| compound | space group | case | functional | remark | V/N [Å³ per atom] | experiment |
|---|---|---|---|---|---|---|
| AlIn<sub>2</sub>N<sub>3</sub> | P3m1 | pressure: 5 GPa | vdW-DF-cx | - | 13.6 | - |
| bismuth disulfide | P-1 | - | r²SCAN | - | 27.9 | - |
| Si3As4 | Fd-3m | - | PBEsol | - | 19.7 | - |
| ordered Al<sub>0.5</sub>Ga<sub>0.5</sub>Sb | P-4m2 | - | optB88-vdW | - | 30.3 | - |
| BGa<sub>2</sub>InN<sub>3</sub>P | Cm | - | HSE06 | - | 12.6 | - |
| CrMn<sub>2</sub>Sn | F-43m | - | optB88-vdW | doubtful | 14.3 | - |
| ordered Sc<sub>0.5</sub>Al<sub>0.5</sub>N | R-3m | -2.4% [11-20] uniaxial strain | WC | - | 9.7 | - |
| AlPd3 | Pm-3m | - | PBEsol | - | 14.3 | - |
| Au<sub>2</sub>MgSnSr | I-4m2 | - | PBEsol | - | 23.7 | - |
| C<sub>2</sub>InSnV<sub>4</sub> | P-6m2 | - | PBEsol | - | 13.0 | - |
| gallium orthoniobate | C2/m | - | PET-OMAD-S (machine-learned potential) | - | 12.5 | GaNbO4 (C2): volume = 12.59 Å³/atom (diffraction) |
| zinc telluride | R3m | - | r²SCAN | - | 28.6 | ZnTe (F-43m): volume = 28.08 Å³/atom (diffraction) |